Calculated properties

[DFT-HSE06] TiGeBAsO8 in P31: calculated least direct gap = 5.48 eV, calculated band gap with spin-orbit coupling = 5.43 eV, density = 3.56 g/cm³, energy above competing phases = 71 meV/atom
[DFT-r2SCAN] tritin tetroxide in P2₁/c: density = 5.94 g/cm³, energy above competing phases = 15 meV/atom, cohesive energy = 4.61 eV/atom
[DFT-r2SCAN] Au₃Ti₆N₄ in P3m1: bulk modulus = 192 GPa
[r²SCAN+U, at the ground state's structure] Cs2NaGdHF5 in I4mm: estimated depth of Ce³⁺'s 5d level below the conduction band = 1.20 eV
[DFT-r2SCAN] perovskite lanthanum indate: static permittivity = 24.6; vs experiment: static permittivity = 23.7 (orthorhombic perovskite, single crystal)
[DFT-r2SCAN] Ta₁₂TlGe₃C₆Se₆ in P6̄2m: net moment = 0.00 μB/atom
[r²SCAN+rVV10] MgZn₂Be₂Te₅ in C2: volume = 26.6 Å³/atom
[DFT-r2SCAN] La₃InO₆ in P2₁/c: density = 6.65 g/cm³, energy above competing phases = 74 meV/atom, cohesive energy = 6.29 eV/atom
[DFT-r2SCAN] Y₄AgGe₂Si₃ in R3̄m: volume = 22.1 Å³/atom
[DFT-HSE06] Ba₃SiO in Pnma: calculated band gap = 0.60 eV; vs experiment: band gap = 0.62 eV (orthorhombic inverse perovskite, ceramic, 300 K, diffuse reflectance)
[DFT-r2SCAN] LiAgAlBS₄ in I4̄: volume = 18.2 Å³/atom
[DFT-r2SCAN] MgNi₂Si₂ in I4/mmm: energy of formation = -0.40 eV/atom
[r²SCAN+rVV10] SbO(AsO4) in C2/c: electrons' distance to the next band at their edge = 2.44 eV, holes' least distance to the next band, among the states near their edge = 0.11 eV, hole mass in the lightest direction = 2.40 mₑ, hole mass in the heaviest direction = 8.93 mₑ, distance from the holes' edge to the other spin's = 0.00 eV, holes' distance to the next band at their edge = 0.29 eV
[DFT-r2SCAN] Cs2Au3Si4O8 in P6/mmm: net moment = 0.00 μB/atom
[DFT-r2SCAN] Zn₂SiS₄ in C222₁, neutral Zn vacancy, Zn-rich regime: defect formation energy = 3.16 eV
[r²SCAN+rVV10] Zn₂Sb₆Te₄Se₅S₂ in P3̄m1, neutral Zn vacancy, Zn-rich regime: defect formation energy = 2.86 eV